DFT results

DD-RSH-CAM predicts that InGa2N3 (I-4m2) (+1.5% uniaxial strain along [001]) (remark: doubtful: the k-mesh, or the interpolation on it, may be too coarse) has a theoretical minimum direct band gap of 1.749 eV. sX-LDA predicts that La2Zn2PSbO2 (P4mm, tetragonal) (+1.5% uniaxial strain along [100]) has a theoretical minimum direct band gap of 0.550 eV. When unstrained CdO (Fm-3m) is measured, the smallest direct gap is 2.2 eV. r²SCAN predicts that rock-salt CdO (-2.4% uniaxial strain along [001]) (remark: doubtful: the gap is so narrow that the bands may be crossed or inverted) has a theoretical minimum direct band gap of 1.467 eV. HSE06 gives GeSi7 (Pmm2, orthorhombic) (+1% uniaxial strain along [001]) a theoretical minimum direct band gap of 1.330 eV. MS2 gives MgTiIrTl (F-43m, cubic) a theoretical minimum direct band gap of 0.938 eV. LDA predicts that CH5NO2 (Pc, monoclinic) (at 4 GPa) has a theoretical minimum direct band gap of 3.673 eV. EV93 predicts that CaTiN2 (R-3m, rhombohedral) has a theoretical minimum direct band gap of 1.193 eV. GGA-PBEsol predicts that SrZrV2O8 (P-3m1, trigonal) has a theoretical minimum direct band gap of 3.022 eV. r²SCAN gives Al2AsSb (Pmn21) (at 6 GPa) a theoretical minimum direct band gap of 1.017 eV. When CuAlS2 (I-42d) is measured, the band gap is 3.5 eV (chalcopyrite, 298 K). DSH predicts that chalcopyrite CuAlS2 (I-42d) has a theoretical minimum direct band gap of 3.899 eV. HSE06 gives NaAg2TlCl6 (R3, rhombohedral) a theoretical minimum direct band gap of 2.325 eV. N12-SX predicts that FrCsAgInCl6 (F-43m) has a theoretical minimum direct band gap of 2.203 eV. HSE06 gives CsSbO2 (C2/c, monoclinic) (on the lattice of RbSbO2) a theoretical minimum direct band gap of 3.401 eV. In experiments on unstrained CaSe (Fm-3m), the smallest direct gap is 4.9 eV. GW (G0W0@HSE06) predicts that CaSe (R3m, rhombohedral) (on the lattice of SrSe) has a theoretical minimum direct band gap of 3.736 eV. SOGGA11-X gives Cd2GaPN4 (Pmn2_1, orthorhombic) a theoretical minimum direct band gap of 4.012 eV. HSE06 gives La3Se2SF3 (R32) (on the lattice of Y3Se2SF3) a theoretical minimum direct band gap of 1.904 eV. PBE0 gives MgPb2SSe2 (P-3m1, trigonal) a theoretical minimum direct band gap of 1.708 eV. LDA predicts that TeCl3 (Cm, monoclinic) has a theoretical minimum direct band gap of 2.328 eV. WC predicts that GaAl3P3As (Pmm2, orthorhombic) has a theoretical minimum direct band gap of 1.417 eV. DD-RSH-CAM gives MgCd2Zn3S6 (Pmm2, orthorhombic) a theoretical minimum direct band gap of 3.501 eV. HSE06 gives YSc2Al2N5 (I4/mmm, tetragonal) a theoretical minimum direct band gap of 1.115 eV and a hole eff. mass (directional harmonic avg.) of 0.354 m0. TASK predicts that orthorhombic CsPbBr3 (+1.6% uniaxial strain along [010], other dimensions held) has a theoretical minimum direct band gap of 4.496 eV. HSE06 predicts that Be2Si2N3Sb (C2, monoclinic) has a theoretical minimum direct band gap of 2.704 eV and a hole eff. mass (directional harmonic avg.) of 0.671 m0. evGW0@r2SCAN predicts that AgIn2PS2 (I-4m2, tetragonal) has a theoretical minimum direct band gap of 1.050 eV.